Simulation summary

rev-vdW-DF2 run on AlB2-type MgB2 [P6/mmm, #191] finished: shear modulus of a randomly oriented polycrystal = 120 GPa, orientation-averaged Young's modulus = 284 GPa, effective isotropic Poisson ratio = 0.183, second-order elastic constant C11 = 426 GPa, second-order elastic constant C12 = 58.1 GPa, second-order elastic constant C13 = 36.8 GPa; vs experiment: shear modulus 115.3 GPa (ceramic, resonant ultrasound spectroscopy), Young's modulus 272.5 GPa (ceramic, resonant ultrasound spectroscopy), Poisson's ratio 0.181 (ceramic, resonant ultrasound spectroscopy)
AM05 run on NaClO3 [P213] finished: shear modulus of a randomly oriented polycrystal = 12.1 GPa, orientation-averaged Young's modulus = 30.3 GPa, effective isotropic Poisson ratio = 0.256, second-order elastic constant C11 = 39.8 GPa, second-order elastic constant C12 = 11.2 GPa, second-order elastic constant C13 = 11.2 GPa; vs experiment: shear modulus 13.56 GPa (cubic, 298 K, Hill average of single-crystal constants, resonance), Poisson's ratio 0.271 (cubic, 298 K, Hill average of single-crystal constants, ultrasonic pulse), C11 49.9 GPa (single crystal, 293 K, ultrasonic), C12 14.1 GPa (single crystal, 293 K, ultrasonic)
HSE06 hybrid DFT run on CsCl-type CsBr [Pm-3m] finished: shear modulus of a randomly oriented polycrystal = 7.42 GPa, orientation-averaged Young's modulus = 18.8 GPa, effective isotropic Poisson ratio = 0.264, second-order elastic constant C11 = 28.4 GPa, second-order elastic constant C12 = 5.7 GPa, second-order elastic constant C13 = 5.7 GPa; vs experiment: shear modulus 8.6 GPa, Young's modulus 22 GPa, Poisson's ratio 0.26 (cubic, 293 K, polycrystal average from single-crystal data), C11 30.7 GPa, C12 8.27 GPa (CsCl type, single crystal, 286 K, adiabatic)
revPBE+D3 run on B2 RuAl finished: shear modulus of a randomly oriented polycrystal = 124 GPa, orientation-averaged Young's modulus = 315 GPa, effective isotropic Poisson ratio = 0.269, second-order elastic constant C11 = 356 GPa, second-order elastic constant C12 = 164 GPa, second-order elastic constant C13 = 164 GPa; vs experiment: shear modulus 106 GPa (polycrystal, experimental column of Table 8), Young's modulus 267 GPa (B2), Poisson's ratio 0.28 (polycrystal, experimental column of Table 8)
HSE06+D3 run on cubic Mg2Pb [Fm-3m, #225] finished: shear modulus of a randomly oriented polycrystal = 35.2 GPa, orientation-averaged Young's modulus = 85.0 GPa, effective isotropic Poisson ratio = 0.208, second-order elastic constant C11 = 87.7 GPa, second-order elastic constant C12 = 29.0 GPa, second-order elastic constant C13 = 29.0 GPa; vs experiment: shear modulus 28.4 GPa (Voigt average from measured stiffnesses), Young's modulus 68.2 GPa, Poisson's ratio 0.21, C11 71.7 GPa, C12 22.1 GPa
BLYP run on orthorhombic FeSe2 finished: shear modulus of a randomly oriented polycrystal = 78.0 GPa, orientation-averaged Young's modulus = 184 GPa, effective isotropic Poisson ratio = 0.182, second-order elastic constant C11 = 187 GPa, second-order elastic constant C12 = 32.1 GPa, second-order elastic constant C13 = 62.5 GPa
DFT (PBE) run on rocksalt NiO finished: shear modulus of a randomly oriented polycrystal = 74.5 GPa, orientation-averaged Young's modulus = 198 GPa, effective isotropic Poisson ratio = 0.330, second-order elastic constant C11 = 337 GPa, second-order elastic constant C12 = 122 GPa, second-order elastic constant C13 = 122 GPa; vs experiment: shear modulus 90.77 GPa (single crystal, 298 K), Young's modulus 231.9 GPa (single crystal, 298 K), Poisson's ratio 0.28 (single crystal, 298 K), C11 344.6 GPa (bunsenite, single crystal, 298 K), C12 125 GPa (298 K, ultrasonic)
vdW-DF2 run on Ir finished: shear modulus of a randomly oriented polycrystal = 165 GPa, orientation-averaged Young's modulus = 409 GPa, effective isotropic Poisson ratio = 0.241, second-order elastic constant C11 = 443 GPa, second-order elastic constant C12 = 173 GPa, second-order elastic constant C13 = 173 GPa; vs experiment: shear modulus 209 GPa (fcc), Young's modulus 530 GPa (fcc, 298 K, annealed), Poisson's ratio 0.2495 (cubic, 298 K), C11 580 GPa (single crystal, 300 K), C12 242 GPa (fcc, 298 K)
vdW-DF-cx run on CaSnO3 [Pnma] finished: shear modulus of a randomly oriented polycrystal = 81.4 GPa, orientation-averaged Young's modulus = 208 GPa, effective isotropic Poisson ratio = 0.276, second-order elastic constant C11 = 284 GPa, second-order elastic constant C12 = 95.3 GPa, second-order elastic constant C13 = 114 GPa; vs experiment: shear modulus 88 GPa (powder, ultrasonic interferometry)
r2SCAN meta-GGA run on L12 Cu3Au finished: shear modulus of a randomly oriented polycrystal = 51.3 GPa, orientation-averaged Young's modulus = 139 GPa, second-order elastic constant C11 = 200 GPa, second-order elastic constant C33 = 200 GPa, second-order elastic constant C44 = 74.2 GPa, second-order elastic constant C66 = 74.2 GPa; vs experiment: C11 190.7 GPa (fcc, single crystal, ordered), C44 66.3 GPa (fcc, single crystal, ordered); Cu3Au (fcc, Fm-3m): Young's modulus 114.74 GPa (polycrystal)
PBE0 run on skutterudite RhSb3 finished: shear modulus of a randomly oriented polycrystal = 67.7 GPa, orientation-averaged Young's modulus = 167 GPa, effective isotropic Poisson ratio = 0.233, second-order elastic constant C11 = 213 GPa, second-order elastic constant C12 = 50.5 GPa, second-order elastic constant C13 = 50.5 GPa
revPBE+D3 run on cyanospinel K2Hg(CN)4 finished: shear modulus of a randomly oriented polycrystal = 2.26 GPa, orientation-averaged Young's modulus = 6.42 GPa, effective isotropic Poisson ratio = 0.420, second-order elastic constant C11 = 18.6 GPa, second-order elastic constant C12 = 10.8 GPa, second-order elastic constant C13 = 10.8 GPa
r²SCAN+D3 run on CeCoIn5 [P4/mmm] finished: shear modulus of a randomly oriented polycrystal = 43.7 GPa, orientation-averaged Young's modulus = 108 GPa, effective isotropic Poisson ratio = 0.241, second-order elastic constant C11 = 127 GPa, second-order elastic constant C12 = 28.8 GPa, second-order elastic constant C13 = 45.4 GPa
vdW-DF3-opt2 run on NH4Cl [P-43m] finished: shear modulus of a randomly oriented polycrystal = 15.6 GPa, orientation-averaged Young's modulus = 39.5 GPa, effective isotropic Poisson ratio = 0.266, second-order elastic constant C11 = 48.6 GPa, second-order elastic constant C12 = 17.9 GPa, second-order elastic constant C13 = 17.9 GPa
BEEF-vdW run on monoclinic PbCrO4 finished: shear modulus of a randomly oriented polycrystal = 14.7 GPa, orientation-averaged Young's modulus = 37.2 GPa, effective isotropic Poisson ratio = 0.264, second-order elastic constant C11 = 75.7 GPa, second-order elastic constant C12 = 4.5 GPa, second-order elastic constant C13 = 18.3 GPa
optB86b-vdW run on rock-salt MgS [Fm-3m] finished: shear modulus of a randomly oriented polycrystal = 55.5 GPa, orientation-averaged Young's modulus = 134 GPa, effective isotropic Poisson ratio = 0.210, second-order elastic constant C11 = 151 GPa, second-order elastic constant C12 = 40.5 GPa, second-order elastic constant C13 = 40.5 GPa
r²SCAN0 run on 1T-TiSe2 finished: shear modulus of a randomly oriented polycrystal = 20.4 GPa, orientation-averaged Young's modulus = 48.9 GPa, effective isotropic Poisson ratio = 0.198, second-order elastic constant C11 = 129 GPa, second-order elastic constant C12 = 25.9 GPa, second-order elastic constant C13 = 4.4 GPa; vs experiment: C11 120 GPa (trigonal, single crystal, inelastic neutron scattering), C12 42 GPa (trigonal, single crystal, inelastic neutron scattering)
r²SCAN+D3 run on paraelectric SbSI finished: shear modulus of a randomly oriented polycrystal = 11.6 GPa, orientation-averaged Young's modulus = 29.1 GPa, effective isotropic Poisson ratio = 0.259, second-order elastic constant C11 = 29.8 GPa, second-order elastic constant C12 = 9.3 GPa, second-order elastic constant C13 = 8.6 GPa
r²SCAN+D3 run on hexagonal HfB2 finished: shear modulus of a randomly oriented polycrystal = 260 GPa, orientation-averaged Young's modulus = 586 GPa, effective isotropic Poisson ratio = 0.128, second-order elastic constant C11 = 634 GPa, second-order elastic constant C12 = 63.7 GPa, second-order elastic constant C13 = 126 GPa; vs experiment: shear modulus 228 GPa, Young's modulus 480 GPa (hexagonal), Poisson's ratio 0.12 (AlB2 type)
vdW-DF-cx run on NdPO4 [P21/c] finished: shear modulus of a randomly oriented polycrystal = 61.9 GPa, orientation-averaged Young's modulus = 159 GPa, effective isotropic Poisson ratio = 0.287, second-order elastic constant C11 = 271 GPa, second-order elastic constant C12 = 69.9 GPa, second-order elastic constant C13 = 73.0 GPa; vs experiment: shear modulus 61 GPa (polycrystal), Young's modulus 164 GPa (polycrystal)
optB88-vdW run on delafossite PdCrO2 finished: shear modulus of a randomly oriented polycrystal = 64.3 GPa, orientation-averaged Young's modulus = 172 GPa, effective isotropic Poisson ratio = 0.336, second-order elastic constant C11 = 224 GPa, second-order elastic constant C12 = 99.3 GPa, second-order elastic constant C13 = 138 GPa
HSE06+D3 run on cubic PrRu4P12 [Im-3, #204] finished: shear modulus of a randomly oriented polycrystal = 121 GPa, orientation-averaged Young's modulus = 302 GPa, effective isotropic Poisson ratio = 0.251, second-order elastic constant C11 = 359 GPa, second-order elastic constant C12 = 124 GPa, second-order elastic constant C13 = 124 GPa
rVV10 run on delafossite CoPdO2 finished: shear modulus of a randomly oriented polycrystal = 83.4 GPa, orientation-averaged Young's modulus = 219 GPa, effective isotropic Poisson ratio = 0.316, second-order elastic constant C11 = 300 GPa, second-order elastic constant C12 = 116 GPa, second-order elastic constant C13 = 126 GPa
optB86b-vdW run on cubic BaTiO3 [Pm-3m] finished: shear modulus of a randomly oriented polycrystal = 115 GPa, orientation-averaged Young's modulus = 282 GPa, effective isotropic Poisson ratio = 0.230, second-order elastic constant C11 = 308 GPa, second-order elastic constant C12 = 108 GPa, second-order elastic constant C13 = 108 GPa; vs experiment: Young's modulus 120 GPa (cubic, ceramic, above Tc), C11 214 GPa (cubic), C12 140 GPa (cubic); BaTiO3 (tetragonal, P4mm): shear modulus 67 GPa (polycrystal, 293 K), Poisson's ratio 0.332 (polycrystal, 293 K)